Crystal, Space group, Theory, Result, experimental value
Ba2GeTe2Se2, No. 11, DFT-HSE06, calculated direct gap E_g^dir 1.57 eV; calculated electronic band gap E_g with SOC included 1.41 eV; calculated SOC-corrected minimum direct gap 1.43 eV, -
C10H8N14Zn, No. 2, DFT-HSE06, calculated direct gap E_g^dir 3.73 eV; calculated electronic band gap E_g with SOC included 3.70 eV, -
double perovskite RhMgLa2O6, -, DFT-HSE06, calculated direct gap E_g^dir 1.56 eV, -
RaCm2Si2S8, No. 9, r2SCAN+rVV10, calculated direct gap E_g^dir 2.83 eV, -
CaGd2Te4 (calcium gadolinium telluride), No. 10, DFT-HSE06, calculated direct gap E_g^dir 1.22 eV; calculated electronic band gap E_g with SOC included 0.96 eV, -
K3AgCr2O8, P-3m1, DFT-r2SCAN, calculated direct gap E_g^dir 2.50 eV, -
C13H9Cl2N5OS2, P-1, r2SCAN+rVV10, calculated direct gap E_g^dir 3.01 eV, -
ScCrF6 (scandium chromium fluoride), No. 225, DFT-HSE06, calculated direct gap E_g^dir 5.60 eV, -
C5H4AgN2O6Re, No. 14, DFT-HSE06, calculated direct gap E_g^dir 2.82 eV; calculated electronic band gap E_g with SOC included 2.79 eV; calculated SOC-corrected minimum direct gap 2.79 eV, -
SrAg2F6, P21/m, DFT-r2SCAN, calculated direct gap E_g^dir 1.20 eV, -
Cu3Te2O6F2, No. 12, DFT-HSE06, calculated direct gap E_g^dir 3.21 eV; calculated electronic band gap E_g with SOC included 3.12 eV, -
CsHgAlF6, Imma, DFT-HSE06, calculated direct gap E_g^dir 4.58 eV; calculated electronic band gap E_g with SOC included 4.47 eV; calculated SOC-corrected minimum direct gap 4.47 eV, -
α-ThP2O7, -, DFT-HSE06, calculated direct gap E_g^dir 7.41 eV; calculated electronic band gap E_g with SOC included 7.34 eV; calculated SOC-corrected minimum direct gap 7.41 eV, -
KCmTe4, P4/nbm, r2SCAN+rVV10, calculated direct gap E_g^dir 0.71 eV, -
Li2PbVCl6, R3, r2SCAN+U, calculated direct gap E_g^dir 3.00 eV; calculated electronic band gap E_g with SOC included 2.34 eV, -
Cs2KEuF6, Fm-3m, DFT-HSE06, calculated direct gap E_g^dir 5.33 eV, -
CuAmF6, Fm-3m, DFT-HSE06, calculated direct gap E_g^dir 2.42 eV, -
C10H18P2Sn, No. 15, DFT-HSE06, calculated direct gap E_g^dir 3.09 eV; calculated electronic band gap E_g with SOC included 3.08 eV; calculated SOC-corrected minimum direct gap 3.08 eV, -
MoTe2 (molybdenum telluride), No. 187, DFT-HSE06, calculated direct gap E_g^dir 1.40 eV; calculated electronic band gap E_g with SOC included 1.17 eV; calculated SOC-corrected minimum direct gap 1.17 eV, "MoTe2 (P63/mmc): band gap = 1.0 eV (indirect, bulk); MoTe2 (P63/mmc): smallest direct gap = 1.03 eV (room-temperature photoluminescence)"
CsLuNiO3 (cesium lutetium nickel oxide), No. 63, DFT-HSE06, calculated direct gap E_g^dir 3.61 eV, -
NaTlSrCl6, P-31c, DFT-HSE06, calculated direct gap E_g^dir 3.58 eV; calculated electronic band gap E_g with SOC included 3.59 eV; calculated SOC-corrected minimum direct gap 3.59 eV, -
Cs2Cu3HfF12 (cesium copper hafnium fluoride), No. 166, DFT-HSE06, calculated direct gap E_g^dir 4.72 eV; calculated electronic band gap E_g with SOC included 4.71 eV, -
K5CmMo4O16, P2/m, DFT-HSE06, calculated direct gap E_g^dir 5.07 eV; calculated electronic band gap E_g with SOC included 4.48 eV, -
Bi3SCl7, No. 156, DFT-HSE06, calculated direct gap E_g^dir 3.61 eV; calculated electronic band gap E_g with SOC included 2.58 eV; calculated SOC-corrected minimum direct gap 2.85 eV, -